MoNi7 (P-6m2)
functional: PET-OMat-S (machine-learned potential)
Voigt–Reuss–Hill shear modulus: 82.83 GPa
Young's modulus (Voigt–Reuss–Hill average): 220.2 GPa
single-crystal elastic constant C11: 340.4 GPa
single-crystal elastic constant C12: 167.3 GPa
single-crystal elastic constant C13: 134.4 GPa
single-crystal elastic constant C33: 376.7 GPa

C2Br6Zn (P21/c), at 2 GPa
functional: LDA
hole effective mass (harmonic mean over directions): 0.898 m_0

Cu2BiInSe4 (I-42m)
functional: MS2
ΔEf: -0.2 eV/atom

MgBePb2P4 (I-4)
functional: r2SCAN
volume per atom: 24 Å3/atom

LiSr2AuO4 (P4/mmm)
functional: WC
CBM effective mass: 1.03 m_0

SrCaAu2In2 (P-3m1)
functional: r2SCAN
volume per atom: 26 Å3/atom

SrPbBi4O8 (Cm), with the lattice vectors of BaSrBi4O8
functional: rev-vdW-DF2
hole effective mass (harmonic mean over directions): 2.799 m_0

HfPdAg (I4mm), -0.5% axial strain in the [110] direction
functional: CHGNet 0.3.0 (machine-learned potential)
volume per atom: 18 Å3/atom

VHfCN (R3m)
functional: PET-OMAD-S (machine-learned potential)
ΔEf: -1.1 eV/atom

C5H5Br2N (Pca21)
functional: rVV10
volume per atom: 13 Å3/atom
lab value: volume 13.59 Å³/atom (293 K, diffraction)

AgCu2Sn4 (C2/m)
functional: PET-OMat-S (machine-learned potential)
volume per atom: 22 Å3/atom

Pb2Pd3O5 (Cmmm), at 15 GPa
functional: LAK
remark: doubtful
density of states N(E) averaged over approximately EF ± 0.2 eV: 0.395 states/eV per atom